Crystal	Symmetry	System	Functional	Remark	Result	experiment
Re3B	#63	at p = 3 GPa	PW91	-	density of states within about 0.2 eV of the Fermi level 0.552 states/eV per atom	-
Pb6S5Se	#164	-1.2% isotropic strain within the (0001) plane	PBE	-	calculated band gap 0.3 eV	-
Ge3Si	#186	-	PBEsol	-	volume 22 Å³/atom	-
Pt3PdSi4	Pm	-	WC	doubtful: it includes the strain energy of another functional's geometry	formation energy -0.7 eV/atom	-
Zn2CdS2Se	#44	in the MgZn2S2Se lattice	PBEsol	-	mean electron effective mass 0.13 m_e	-
SnTiS	#156	-	PBEsol	-	density of states within about 0.2 eV of the Fermi level 0.554 states/eV per atom; mean Fermi velocity 3.956 10⁵ m/s	-
15R-zinc sulphide	-	strained +2.25% in shear between [11-20] and [1-100]	PBEsol	-	mean electron effective mass 0.17 m_e	unstrained ZnS (phase not stated): electron mass = 0.28 m_e (at Γ)
CSi5	Imm2	-	GFN1-xTB (tight binding)	-	shear modulus (Hill average) 59.53 GPa; Young's modulus (Hill average) 151.8 GPa	-
InGa3Al2Sb6	Cm	-	WC	doubtful: it includes the strain energy of another functional's geometry	formation energy -0.1 eV/atom	-
TiHfBa2O6	#25	-	r2SCAN	-	volume 14 Å³/atom	-
MgCaO4	#14	-	MACE-MPA-0+D3(BJ) (machine-learned potential)	-	volume 11 Å³/atom	-
GaYN2	#123	at p = 3 GPa	PBE	doubtful	density of states within about 0.2 eV of the Fermi level 0.134 states/eV per atom	-
manganese telluride (MnTe)	#225	-	HSE06	not the ground state	largest spin moment on one atom 4.481 μB	MnTe (NiAs type, P63/mmc): ordered moment = 5 μB (for Mn)
MoSiC2	#186	uniaxially strained by +1% along [0001]	PBEsol	-	density of states within about 0.2 eV of the Fermi level 0.446 states/eV per atom; energy relative to the unstrained cell 1.230 meV/atom; uniaxial stress, positive in tension 3.783 GPa	-
AlGaSc2O6	#146	at p = 5 GPa	PBEsol	-	volume 10 Å³/atom	-
carbon dioxide (CO2)	#180	-	r²SCAN+D3(BJ)	-	volume 8 Å³/atom	CO2 (Pa-3): volume = 14.82 Å³/atom (150 K, diffraction)
4H-silver	-	+1.2% isotropic strain within the (0001) plane	EAM (force field)	-	energy relative to the unstrained cell 2.522 meV/atom; mean in-plane stress, positive in tension 1.925 GPa	-
GaCuBaH6	#216	-	PBEsol	doubtful	mean distance from the Ga site to its 6 nearest neighbours 1.898 Å	-
SrKCO3F	#187	-	vdW-DF-cx	-	mean electron effective mass 0.62 m_e	-
SrTiPt2Ga2	Imm2	-	PET-OMAD-S (machine-learned potential)	-	bulk modulus 95 GPa	-
AlGaCO	#186	-	GW (G0W0 from PBE)	-	calculated smallest direct gap 1.726 eV	-
CdCl2-type magnesium chloride	-	at p = 1 GPa	PBE+D3(BJ)	without LO-TO splitting	highest zone-center phonon frequency 352 cm-1	-
gamma-GaSe	R3m	-2% biaxial strain in the (0001) plane	PBE+D3(BJ)	doubtful	static dielectric constant 10	unstrained GaSe (phase not stated): static permittivity = 9.8 (in the basal plane, IR measurements)
Heusler Ni2VSn	Fm-3m	-	LDA	-	net magnetic moment 0.1 μB/atom	-
AlCoZr6Sb	#189	-	PBEsol	-	formation energy -0.5 eV/atom	-
TlBi2	P6/mmm	-	PBEsol	doubtful	mean Fermi velocity 10.59 10⁵ m/s	-
CdGa2O4	Cc	-	LDA	-	hole mass (harmonic mean over directions) 0.875 m_e	-
W4S3Se4Te	Cm	+1.6% uniaxial strain along [010], other dimensions held	r²SCAN+D3(BJ)	-	mean electron effective mass 0.43 m_e	-
NiRu2	#12	-0.5% isotropic strain within the (001) plane	PBEsol	-	longest distance from Ru to its first shell of neighbours 2.648 Å; strain normal to the (001) plane 0.462 %	-
TaNb2TiO8	#6	+1.2% isotropic strain within the (010) plane	PBE	-	mean in-plane stress, positive in tension 3.782 GPa	-
Hf2PbBaO6	#123	+2.25% isotropic strain within the (110) plane	PBEsol	-	lattice constant a 4.146 Å; lattice constant c 8.444 Å; density 9.130 g/cm³; mean distance to the nearest neighbour 2.241 Å; shortest distance from Pb to its first shell of neighbours 2.875 Å; longest distance from Pb to its first shell of neighbours 2.987 Å	-
SnGeS4	P2/m	+6.75% shear strain between [010] and [001]	HSE06@PBE	-	calculated smallest direct gap 1.665 eV	-